ordered RuGe$_{0.5}$Si$_{0.5}$ (space group P2$_{1}$); PBE; formation energy from the elements -0.43 eV per atom
NbMoS$_{3}$Se (space group P3m1); PBE+D3(BJ); ρ 5.430 g/cm^3; average nearest-neighbour interatomic distance 2.454 Å; length of lattice vector a 3.251 Å; c 24.33 Å; mean distance d$_{avg}$ of the 6 nearest atoms from the Nb site 2.509 Å
Hf$_{2}$MnCo (space group I4/mmm); SevenNet-l3i5 (machine-learned potential); average volume per atom 15.6 Å3/atom
InGaAsP (space group Pmm2); PET-OMat-S (machine-learned potential); lowest zone-centre optic mode frequency (negative when imaginary) 68.69 cm-1
TaW$_{2}$MoSe$_{8}$ (space group Pmm2), ε$_{biax}$ = +2% in the (010) plane; GFN1-xTB (tight binding); density of states within about 0.4 eV of the Fermi energy 0.287 states/eV per atom; energy difference ΔE with respect to the unstrained lattice 8.422 meV/atom; average in-plane normal stress (+ tensile, − compressive) 3.450 GPa
NaCl-type LaTe; PBEsol; density of states within about 0.2 eV of the Fermi energy 0.651 states/eV per atom; Fermi velocity averaged over the Fermi surface 6.884 10⁵ m/s; direction-averaged ω$_{p}$ 5.154 eV; ⟨ρλ⟩ (orientational average) 13.61 10⁻¹⁶ Ω m²
wurtzite MgO (space group P63mc), +0.8% uniaxial strain along [11-20]; rigid-ion Morse (force field); average volume per atom 12.1 Å3/atom; vs lab value: unstrained MgO (Fm-3m): volume 9.28 Å³/atom (77 K, diffraction)
ordered Ga$_{0.5}$Al$_{0.5}$As$_{0.5}$Sb$_{0.5}$ (space group Pmm2); PBEsol; average volume per atom 25.8 Å3/atom